Computed values

| Formula | Space group | Case | Theory | Remark | Result | experimental value |
|---|---|---|---|---|---|---|
| PtPdSi | F-43m | +1.5% biaxial strain in the (001) plane | PBEsol | - | atomic volume 15.3 Å3/atom | - |
| BaBi2 | P6/mmm | - | PBE | - | crystal density 7.696 g/cm³; nearest-neighbor distance averaged over all atoms 3.394 Å; cell parameter a 5.427 Å; lattice constant c 4.698 Å; ⟨d⟩ from the Bi site to its 3 NNs 3.133 Å | - |
| R8 Ge | - | - | PBE | - | average DOS within approximately ±0.2 eV of the Fermi level 0.130 states/eV per atom | - |
| Sn2S2SeTe | P3m1 | +1.5% biaxial strain in the (0001) plane, other dimensions held | LDA | - | theoretical energy gap 0.00 eV | - |
| AlNbO4 | P-4m2 | - | PBEsol | doubtful | harmonic average of the effective mass of holes over crystal directions 1.047 m_e | - |
| CoNi2Al | R3m | - | PBE | - | crystal density 7.247 g/cm³; nearest-neighbor distance averaged over all atoms 2.467 Å; cell parameter a 2.602 Å; lattice constant c 23.83 Å; ⟨d⟩ from the Ni site to its 12 NNs 2.548 Å | - |
| Ti5SiN8 | F-43m | +2% (001) biaxial strain, out-of-plane dimension fixed | mBJ | - | harmonic average of the effective mass of holes over crystal directions 0.837 m_e | - |
| HgSO4 | F-43m | - | PBE | - | atomic volume 25.6 Å3/atom | HgSO4 (Pmn21): volume 12.65 Å³/atom (diffraction) |